Computed values

FeSi [P63/mmc], started as wurtzite by DFT (LDA) → net magnetic moment 0.5 μB/atom; vs experiment: FeSi (phase not stated): saturation moment per atom = 0.1 μB (5 K, disordered alloy, per Fe atom, magnetisation measurements)
scandium bismuth ruthenium oxide (ScBi$_{3}$Ru$_{2}$O$_{9}$) [C2/m], at 20 GPa by DFT-r2SCAN → density of states within about 0.4 eV of the Fermi level 0.264 states/eV per atom, spin polarisation near the Fermi level -69.07 %, largest spin moment on one atom 0.712 μB
LiScHf2O6 [R3], on the lattice of LiScPb2O6 by DFT-HSE06 (remark: doubtful) → hole mass (harmonic mean over directions) 2.776 m_e
niobium sulfide (NbS) [P$\bar{6}$m2], biaxially strained by +2.25% in the (0001) plane by SG4 → density of states within about 0.2 eV of the Fermi level 0.625 states/eV per atom, mean Fermi velocity 5.590 10⁵ m/s, energy relative to the unstrained cell 14.43 meV/atom, mean in-plane stress, positive in tension 6.838 GPa
titanium nickel germanide (Ti$_{3}$Ni$_{4}$Ge$_{4}$) [Immm] by PET-OMat-S (machine-learned potential) → volume 14 Å³/atom
C$_{6}$H$_{4}$ClNO [P2$_{1}$] by rVV10 (remark: doubtful) → mean electron effective mass 2.61 m_e
Ag2HgSiOTe3 [Cm] by mBJ → hole mass (harmonic mean over directions) 0.538 m_e
NbGe2O6 [P-31m] by DFT-PBEsol (remark: doubtful: a missing or small moment may come from starting with too little spin, or none) → elastic constant C33 322.1 GPa, elastic constant C44 155.3 GPa
InAl2NSb2 [Cm] by PET-OMat-S (machine-learned potential) → volume 24 Å³/atom
CrRhPtPd [P4mm], -3% biaxial strain in the (100) plane by DFT-r2SCAN → net magnetic moment 0.0 μB/atom
CoPt3Ni4 [Imm2], +2% biaxial strain in the (100) plane, other dimensions held by DFT-HSE06 → net magnetic moment 0.9 μB/atom
titanium fluoride (TiF$_{3}$) [Pm$\bar{3}$m] by SOGGA → volume 15 Å³/atom; vs experiment: TiF3 (R-3c): volume = 14.53 Å³/atom (diffraction)